{"compound": "Mg₃HgS₂Se₂", "space_group": "#8", "method": "DFT-PBE", "volume [Å³/atom]": 25.8}
{"compound": "CsCuBr₃", "space_group": "#194", "method": "DFT-PBE", "density [g/cm³]": 4.453, "mean distance to the nearest neighbour [Å]": 2.863, "lattice constant a [Å]": 7.646, "lattice constant c [Å]": 6.424, "mean distance from the Br site to its 2 nearest neighbours [Å]": 2.623}
{"compound": "M'-type GdTaO₄", "system": "+3% biaxial strain in the (001) plane", "method": "PET-OMat-S (machine-learned potential)", "volume [Å³/atom]": 13.5, "experimental value": "unstrained GdTaO4 (P2/c): volume = 12.61 Å³/atom (diffraction)"}
{"compound": "Co₃Rh", "space_group": "#166", "method": "MACE-MPA-0 (machine-learned potential)", "volume [Å³/atom]": 12.0}
{"compound": "calcite-type CdCO₃", "system": "+1.5% biaxial strain in the (10-10) plane", "method": "PET-OMAD-S (machine-learned potential)", "volume [Å³/atom]": 11.6, "experimental value": "unstrained CdCO3 (R-3c): volume = 11.39 Å³/atom (diffraction)"}
{"compound": "Ba₂HfZrO₆", "space_group": "#123", "method": "DFT-PBE", "shear modulus (Hill average) [GPa]": 95.28, "Young's modulus (Hill average) [GPa]": 236.5, "elastic constant C11 [GPa]": 299.4, "elastic constant C12 [GPa]": 78.91, "elastic constant C13 [GPa]": 78.94}
{"compound": "Ge4Sn", "space_group": "C2/m", "method": "AM05", "remark": "doubtful: it includes the strain energy of another functional's geometry", "formation energy [eV/atom]": 0.03}
{"compound": "tetragonal Fe2As", "space_group": "P4/nmm", "system": "+1.5% biaxial strain in the (001) plane", "method": "DFT-PBEsol", "magnetic moment [μB/atom]": 1.11}
{"compound": "Mg4ZrSnO8", "space_group": "P2/m", "method": "DFT-r2SCAN", "formation energy [eV/atom]": -2.88}
{"compound": "Zr₃SiO₈", "space_group": "#47", "method": "rigid-ion Morse (force field)", "volume [Å³/atom]": 10.4}
{"compound": "Y₂Ni₁₂As₇", "space_group": "#174", "method": "DFT-PBE", "magnetic moment [μB/atom]": 0.00}
{"compound": "Ge₂SSe", "space_group": "#31", "method": "LDA (VWN)", "theoretical band gap [eV]": 0.69, "experimental value": "Ge2SSe (alloy, Pnma): band gap = 1.28 eV (optical absorption)"}